Within r²SCAN, Zn3In2S6 (space group No. 156) is found to have a ΔHf of -0.81 eV per atom.
Within HSE, zinc-blende GaAs (space group No. 216) is found to have a ΔHf of -0.45 eV per atom. In the lab, it shows a formation enthalpy of -71 kJ/mol (298 K).
marcasite-type RuP2 (space group Pnnm) was studied in GGA-PBEsol, where its ΔHf equals -0.70 eV per atom.
Bi4GeTe7 (space group No. 164) was studied in GGA-PBE, where its ΔHf equals -0.21 eV per atom. As measured, it has a formation enthalpy of -0.2001 eV/atom (powder, 298 K, EMF of concentration cells).
B20 FeGe was studied in rev-vdW-DF2, where its ΔHf equals -0.10 eV per atom.
Within r2SCAN+D4, AgIO3 (space group No. 29) is found to have a ΔHf of -0.35 eV per atom. Experimentally, it has a formation enthalpy of -41.7 kcal/mol (298 K).
Within r²SCAN, alpha-CuSCN is found to have a ΔHf of 0.14 eV per atom.
Within B3LYP, FeCr2O4 (space group Fd-3m) is found to have a ΔHf of -2.30 eV per atom. Experiment gives FeCr2O4 (Fd-3m) a formation enthalpy of -341.9 kcal/mol (298 K).
Within rVV10, SrMn2As2 (space group No. 164) is found to have a ΔHf of -0.51 eV per atom.
alpha-MnAs was studied in optB86b-vdW, where its ΔHf equals -0.24 eV per atom. Experiment gives it a formation enthalpy of -59.9 kJ/mol (powder).
antifluorite Mg2Pb was studied in SCAN, where its ΔHf equals -0.24 eV per atom. When it is measured, the formation enthalpy is -52.72 kJ/mol.
Within BEEF-vdW, with its ensemble's spread, ScCo2 (space group Fd-3m) is found to have a ΔHf of -0.34 eV per atom. When it is measured, the formation enthalpy is -97.5 kJ/mol (give or take 0.022, by direct synthesis calorimetry).
Within MS2, type-I clathrate Ba4Au3Ge20 is found to have a ΔHf of -0.35 eV per atom.
tetragonal GdC2 was studied in rVV10, where its ΔHf equals -0.27 eV per atom. As measured, GdC2 (I4/mmm) has a formation enthalpy of -101.2 kJ/mol (298 K, solid-state galvanic cell).
Within r2SCAN+rVV10, Hg3AsS4Cl (space group P63mc) is found to have a ΔHf of -0.34 eV per atom.
Within revPBE+D3, LuFe2O4 (space group R-3m) (remark: D3 may have made this false) is found to have a ΔHf of -1.93 eV per atom.
Na2In2GeSe6 (space group No. 9) was studied in optB88-vdW, where its ΔHf equals -0.69 eV per atom.
Within HSEsol, ferroelectric LiTaO3 (space group No. 161) is found to have a ΔHf of -2.86 eV per atom. Experimentally, it has a formation enthalpy of -1419.2 kJ/mol (hexagonal, 298 K).
Within DFT-LDA, paraelectric SbSI (space group No. 62) is found to have a ΔHf of -0.35 eV per atom. In experiments on SbSI (phase not stated), the formation enthalpy is -25.4 kcal/mol (vapour pressure measurement).
kesterite Cu2ZnGeS4 was studied in rev-vdW-DF2, where its ΔHf equals -0.50 eV per atom.
Cs2Sb (space group Pnma) was studied in r2SCAN+D4, where its ΔHf equals -0.57 eV per atom.
spinel MnFe2O4 (space group Fd-3m) was studied in r²SCAN, where its ΔHf equals -1.80 eV per atom. When it is measured, the formation enthalpy is -293.5 kcal/mol (spinel, 298 K, galvanic cell EMF).
Sr2ZnSn2OS6 (space group No. 113) was studied in MS2, where its ΔHf equals -1.29 eV per atom.
Within PBE0, scheelite LiLuF4 is found to have a ΔHf of -3.89 eV per atom.
BaEr2CuO5 (space group Pnma) was studied in r2SCAN+D3, where its ΔHf equals -3.09 eV per atom.
Within GGA-PBE, defect chalcopyrite HgGa2Se4 is found to have a ΔHf of -0.51 eV per atom.
Within HSEsol, In4Te3 (space group Pnnm) is found to have a ΔHf of -0.35 eV per atom. As measured, it has a formation enthalpy of -235.5 kJ/mol (powder, 298.15 K, bomb calorimetry of the reaction with Te to InTe).
cubic BaTiO3 (space group Pm-3m) was studied in BEEF-vdW, where its ΔHf equals -3.14 eV per atom. In experiments on BaTiO3 (P4mm), the formation enthalpy is -394.8 kcal/mol.
zero-dimensional perovskite Cs4PbBr6 was studied in revTPSS, where its ΔHf equals -1.66 eV per atom.
Within PET-OMat (a learned potential that was trained on PBE), at its own relaxed structure and not DFT's, B2 RuGa (space group Pm-3m) is found to have a ΔHf of -0.25 eV per atom. As measured, RuGa (Pm-3m) has a formation enthalpy of -70.8 kJ/mol, or -0.367 eV per atom (give or take 0.024, by direct synthesis calorimetry).
Within r2SCANh, GdRu2 (space group No. 194) is found to have a ΔHf of -0.27 eV per atom. In experiments on it, the formation enthalpy is -65.1 kJ/mol (powder, direct synthesis calorimetry).
Ni2In-type MnPtGa was studied in revPBE+D3, where its ΔHf equals -0.46 eV per atom.